wurtzite-derived magnesium germanium nitride, (100)-oriented surface, 5.5 Å film by DFT (LDA) → valence band maximum below the vacuum level 5.19 eV
beta-tin nitride (P6_3/m, no. 176), (0001)-oriented surface, 5.2 Å film by DFT (PBEsol) (remark: doubtful: the cell's symmetry or starting geometry may have kept it from a lower structure) → valence band maximum below the vacuum level 5.68 eV; vs expt.: Sn3N4 (Fd-3m): ionisation energy = 5.9 eV (film)
orthorhombic NaNO2 (sodium nitrite) (Imm2, no. 44), (100)-oriented surface, 3.5 Å film by DFT (PBEsol) → valence band maximum below the vacuum level 5.80 eV
hexagonal Zn3SSe2 (P6_3mc, no. 186), (10-10)-oriented surface, 3.4 Å film by RPBE → valence band maximum below the vacuum level 5.74 eV
monoclinic Ga3Al2P4As (Cm, no. 8), (010)-oriented surface, 3.9 Å film by WC → valence band maximum below the vacuum level 5.69 eV
perovskite MgGeO3 (Pnma), (100) surface, 5.1 Å film by HSE06@PBE → valence band maximum below the vacuum level 7.55 eV
orthorhombic Ga2PAs (Pmn2_1, no. 31), (100)-oriented surface, 5.9 Å film by revPBE+D3 → valence band maximum below the vacuum level 5.05 eV
rhombohedral GaAlNP (R3m, no. 160), (11-20)-oriented surface, 8.7 Å film by PBE+D3(BJ) → valence band maximum below the vacuum level 4.64 eV
trigonal Zn3SSeTe (P3m1, no. 156), (11-20)-oriented surface, 4.1 Å film by DFT (PBE) → valence band maximum below the vacuum level 5.78 eV
trigonal K2Pb2PSb (P3m1, no. 156), (11-20)-oriented surface, 8.9 Å film by DFT (PBE) → valence band maximum below the vacuum level 3.56 eV
rhombohedral ZnHfO3 (R3c, no. 161), (11-20)-oriented surface, 5.3 Å film by DFT (PBEsol) → valence band maximum below the vacuum level 6.58 eV
Sb2SeTe2 (R3m), sheet, 3 layers by DFT (LDA) (remark: doubtful) → valence band maximum below the vacuum level 5.44 eV
MnReS4 (P-1), sheet, 1 layer by vdW-DF-C09 → valence band maximum below the vacuum level 5.94 eV
alpha-platinum dioxide (P-3m1, no. 164), 2D slab, 2 layers by HSE03 → valence band maximum below the vacuum level 8.09 eV
KBiS2 (potassium bismuth sulfide), slab model of the (11-20) surface, about 10 Å thick, with Ag for the outermost K by DFT (LDA) → valence band maximum below the vacuum level 5.54 eV
ZrTiO4 (Pmn21), (100) surface, 7.8 Å film by DFT (PBEsol) → valence band maximum below the vacuum level 7.37 eV